1. InGaPAs (Pmm2), +0.8% biaxial strain in the (001) plane: HSE06 calculated bandgap 1.09 eV
2. MnTl12 (Im-3): r²SCAN+rVV10 calculated bandgap 0.00 eV
3. Sc2OS2 (P4/nmm): TASK calculated bandgap 0.37 eV
4. hexagonal strontium nickelate (P63/mmc), +1.5% uniaxial strain along [1-100]: HISS calculated bandgap 3.75 eV
5. C4SO7 (R3): HSE06 calculated bandgap 3.57 eV
6. Ti6Co5Ir (Immm), -2% uniaxial strain along [010]: PBEsol+DMFT calculated bandgap 0.00 eV
7. Ca2Ga2O5 (Ima2), +2.4% uniaxial strain along [010], other dimensions held: AK13 calculated bandgap 3.24 eV
8. InGaAlN3 (I212121): GW (G0W0@r²SCAN) (remark: doubtful: a label or description may not fit the structure that was computed) calculated bandgap 2.44 eV
9. CTe2 (P42/mnm): DD-r²SCANH calculated bandgap 2.19 eV
10. CoNiAlSi2 (Pm): HSE06 calculated bandgap 0.00 eV
11. 1T-PtS2 (P-3m1), +3% biaxial strain in the (10-10) plane, other dimensions held: DSH calculated bandgap 1.24 eV [experimental value: unstrained PtS2 (P-3m1): band gap 0.95 eV]
12. powellite (calcium molybdate), +2.25% shear strain between [110] and [001]: r²SCAN calculated bandgap 3.77 eV [experimental value: unstrained CaMoO4 (tetragonal scheelite, I41/a): band gap 4.5 eV (single crystal, optical absorption)]